First-principles data

HISS run on Mo3S4SeTe (Cm), at 6 GPa finished: computed smallest direct gap = 1.865 eV
DD-PBE0 run on Ca3Se2Te (P-3m1), at 1 GPa finished: computed smallest direct gap = 3.311 eV
HSE run on LiAlO2 (I-42d), on the lattice of LiGaO2 finished: computed smallest direct gap = 6.797 eV
HSE03 run on stannite CdCu₂GeTe₄ finished: computed smallest direct gap = 0.528 eV
r²SCAN run on rhombohedral scandium lutetium aluminum oxide Sc₂LuAlO₆ (R-3) finished: computed smallest direct gap = 5.062 eV
rSCAN run on trigonal indium gallium phosphide InGa₃P₄ (P3m1) finished: computed smallest direct gap = 1.252 eV
HSE run on RbNaCdS2 (I-4m2) finished: computed smallest direct gap = 2.563 eV
DD-r²SCANH run on Cs2MgPbSe4 (I-42m) finished: computed smallest direct gap = 2.724 eV
evGW0@r²SCAN run on PdPbF6 (R-3), +1% biaxial strain in the (0001) plane finished: computed smallest direct gap = 5.419 eV
GW (G0W0 from HSE06) run on Zn2CdHgS3Se (Pm), +1.2% biaxial strain in the (001) plane finished: computed smallest direct gap = 1.822 eV
PBE0 run on monoclinic indium gallium aluminum arsenide InGaAlAs₃ (Cc) finished: computed smallest direct gap = 2.010 eV
r²SCAN run on trigonal Si₆GeC₅ (P31m), strained +4.5% in shear between [1-100] and [0001] finished: computed smallest direct gap = 1.762 eV
HSE run on Cd4SeTe3 (I-42m) finished: computed smallest direct gap = 1.438 eV
HSE run on rhombohedral mercury cadmium selenide Hg₃CdSe₄ (R3m), same cell size and shape as Hg₃ZnSe₄ finished: computed smallest direct gap = 0.231 eV
MS2 run on Sc2InGaN4 (Pm) finished: computed smallest direct gap = 1.694 eV
DFT-LDA run on trigonal gallium aluminum phosphide Ga₂AlP₃ (P3m1) finished: computed smallest direct gap = 1.873 eV
optB88-vdW run on tetragonal Mg₃BN₃ (P4/mmm), (001) biaxial strain, ε = -0.8% finished: computed smallest direct gap = 0.494 eV
HSE run on trigonal indium aluminum antimonide InAlSb₂ (P3m1), +4.5% biaxial (11-20) strain at constant perpendicular cell length (remark: doubtful: the gap is so narrow that the bands may be crossed or inverted) finished: computed smallest direct gap = 0.116 eV
r²SCAN+SOC run on tetragonal Ag₂KSbSe₄ (I-42m), (100) biaxial strain, ε = +1% finished: computed smallest direct gap = 0.479 eV
HSE run on rhombohedral Zn₄MgSeTe₄ (R3m), external pressure of 4 GPa finished: computed smallest direct gap = 1.842 eV
r²SCAN0+SOC run on cubic barium zirconium titanium oxide Ba₂ZrTiO₆ (Fm-3m), -0.75% [111] uniaxial strain finished: computed smallest direct gap = 4.911 eV
r²SCAN run on BaCa2S3 (Immm) finished: computed smallest direct gap = 2.423 eV
HSE run on delafossite AgAlO2 (R-3m), +0.5% biaxial strain in the (0001) plane finished: computed smallest direct gap = 4.204 eV
BEEF-vdW run on anatase HfO2 (I41/amd), -2% uniaxial strain along [001] finished: computed smallest direct gap = 4.671 eV [expt.: unstrained HfO2 (monoclinic, P21/c): smallest direct gap 5.61 eV (powder, 300 K, diffuse reflectance)]